Computed values

[r²SCAN] Sc4Zr9S24 [C2/m], (021) surface: surface energy = 0.42 J m⁻²
[r²SCAN] Sc2Ru3Sn2 [I4/mmm]: E_form = -0.36 eV atom⁻¹
[r²SCAN+U+rVV10] (1 1 0) orthorhombic copper vanadium oxide CuV2O6 surface [Pbcn]: surface energy = 0.94 J m⁻²
[r²SCAN] Ba4Ta2S9 [P321]: calculated band gap = 1.69 eV
[r²SCAN] (1 1 0) orthorhombic SiAs2O5 surface [Cmc21]: E_vac − E_VBM = 6.59 eV
[r²SCAN] Ca2Pd6B [Fm-3m], (331) surface: surface energy = 1.47 J m⁻²
[r²SCAN] tetragonal TaNi2Os intermetallic [P4/mmm] (remark: the magnetic order is undecided): magnetic moment = 0.11 μB/atom
[r²SCAN+rVV10] orthorhombic CsY2CuTeSe3 [Cmcm]: shear modulus = 27 GPa, modulus of elasticity = 69 GPa
[r²SCAN] monoclinic Sr39LaCu15CdO64 [C2]: calculated band gap = 0.60 eV
[r²SCAN] tetragonal strontium zinc silicide SrZn2Si2 [I4/mmm]: bulk modulus B0 = 72 GPa
[HSE] BSF [P-3m1]: calculated band gap = 4.72 eV
[HSE06+D3] LuGeSe3 [R-3]: magnetic moment = 0.00 μB/atom
[HSE] orthorhombic Mg4InPTe4 [Cmc21]: magnetic moment = 0.00 μB/atom
[r²SCAN] (0 1 0) monoclinic cesium palladium telluride Cs2PdTe2 surface [C2/m]: surface energy = 0.32 J m⁻²
[HSE] hexagonal Zn3Ga7Ge3N13 [P63]: calculated smallest valence-to-conduction band separation at the same k-point = 2.69 eV, calculated band-gap energy (incl. SOC) = 2.69 eV
[r²SCANh] Mg11Al6Ti6O32 [R-3m]: E_form = -3.20 eV atom⁻¹
[r²SCAN] cubic technetium nitride TcN [Pm-3m]: magnetic moment = 0.00 μB/atom
[HSE] triclinic Cs2S8O25 [P1]: calculated smallest valence-to-conduction band separation at the same k-point = 6.48 eV
[HSE] trigonal magnesium zinc gallium sulfide MgZnGa2S5 [P3m1]: magnetic moment = 0.00 μB/atom
[HSE06+D3] AgI [P4/nmm]: atomic volume = 28.9 A^3/atom [experiment: AgI (P6mm): volume = 34.45 Å³/atom (diffraction)]
[r²SCAN] tetragonal NaMoNi4Cu2 intermetallic [I-4m2]: shear modulus = 29 GPa, modulus of elasticity = 73 GPa
[r²SCAN+U+rVV10] triclinic GdTi16Ge15O47N [P1]: shear modulus = 30 GPa, modulus of elasticity = 77 GPa
[r²SCAN] tetragonal iron telluride Fe5Te4 [I4/m]: maximum local magnetic moment = 2.93 Bohr magnetons, μ0M = 0.00 T, abs(P(EF)) = 0.00 %, E(lowest non-FM order) − E(FM) = -9 meV per magnetic atom
[r²SCAN] (2 1 0) tetragonal NaCa12Sn4SbTe18 surface [P4mm]: surface energy = 0.39 J m⁻²
[r²SCAN] trigonal LiB3N [P-3m1]: E_form = -0.44 eV atom⁻¹
[r²SCAN] delafossite CuFeO2 [R-3m]: ρ = 5.55 g/cc, formation energy ΔEcp relative to the most competing phases = 32 meV atom⁻¹, cohesive energy = 4.78 eV atom⁻¹ [experiment: density = 5.503 g/cm³ (delafossite, calculated from lattice constants, X-ray cell)]
[r²SCAN] (1 0 0) monoclinic iron aluminum germanide Fe2Al2Ge surface [C2/m]: vacuum work function = 4.58 eV
[r²SCAN] hexagonal titanium molybdenum nitride Ti9Mo6N14 [P63/mcm]: shear modulus = 160 GPa, modulus of elasticity = 411 GPa
[r²SCAN+rVV10] MoGa6Al7Sb6As7P [R3]: calculated band gap = 0.00 eV
[r²SCAN] orthorhombic SmTaON2 [Pmn21]: bulk modulus B0 = 214 GPa
[r²SCAN+rVV10] (0 0 1) orthorhombic BaSb2Te4 surface [Cmcm] (remark: perhaps lowered by a distortion): surface energy = 0.36 J m⁻²
[r²SCAN] CoGa5O9 [P-1]: bulk modulus B0 = 186 GPa